rev-vdW-DF2 gives NaHS·H2O (space group C2/m) a cell volume per atom of 15.1 Å³ per atom.

r2SCAN+rVV10 gives Tl2ICl (space group R-3m) a cell volume per atom of 36.5 Å³ per atom.

r2SCAN+rVV10 gives BaAlSn (space group P-6m2) a cell volume per atom of 32.1 Å³ per atom.

r2SCAN+rVV10 predicts that PtSnS (space group R3) has a cell volume per atom of 19.3 Å³ per atom.

optB86b-vdW predicts that GaSnBr3 (space group R-3) has a cell volume per atom of 34.7 Å³ per atom.

r2SCAN predicts that manganosite (MnO) has a cell volume per atom of 10.8 Å³ per atom. When it is measured, the volume is 11.02 Å³/atom (diffraction).

r2SCAN+rVV10 predicts that SrSiH6 (space group R-3) has a cell volume per atom of 9.4 Å³ per atom.

r2SCAN+rVV10 predicts that ZnBeGe2N4 (space group Pmn21) has a cell volume per atom of 10.1 Å³ per atom.